- La4Lu2O9 [P-3m1]: GGA-PBEsol average volume per atom 14.8 Å^3/atom
- Ga5N4P [R3m, #160]: r2SCAN+SOC average volume per atom 12.9 Å^3/atom
- In3Ga2Al2P7 [I-4m2]: PET-MAD-S 1.6+D3(BJ) (machine-learned potential) average volume per atom 22.2 Å^3/atom
- Sc2GaAlN4 [P4/mmm, #123], +2.4% biaxial strain in the (001) plane: PET-OMat-S+D3(BJ) (machine-learned potential) average volume per atom 10.6 Å^3/atom
- CrRh3 [Pm-3m, #221]: SevenNet-l3i5 (machine-learned potential) average volume per atom 13.8 Å^3/atom
- CdGaSbSe [R3m, #160]: GGA-PBEsol average volume per atom 28.4 Å^3/atom
- rhombohedral lanthanum chromite: WC (remark: not the ground state) average volume per atom 11.6 Å^3/atom [measured: volume 11.79 Å³/atom (diffraction)]
- Sr6Ca2N4Se [R3m, #160], +0.8% biaxial strain in the (0001) plane: GGA-PBEsol average volume per atom 26.2 Å^3/atom
- PtAu2 [C2/m], +2.4% uniaxial strain along [100]: CHGNet 0.3.0 (machine-learned potential) average volume per atom 17.3 Å^3/atom
- Y3PdCu2 [P4/mmm]: PET-MAD-S 1.6 (machine-learned potential) average volume per atom 21.0 Å^3/atom
- ScBrCl2 [P1]: PET-OMAD-S+D3(BJ) (machine-learned potential) average volume per atom 25.4 Å^3/atom
- Rh2CdHg3 [Cmmm, #65], -3% uniaxial strain along [010]: SOGGA11 average volume per atom 18.4 Å^3/atom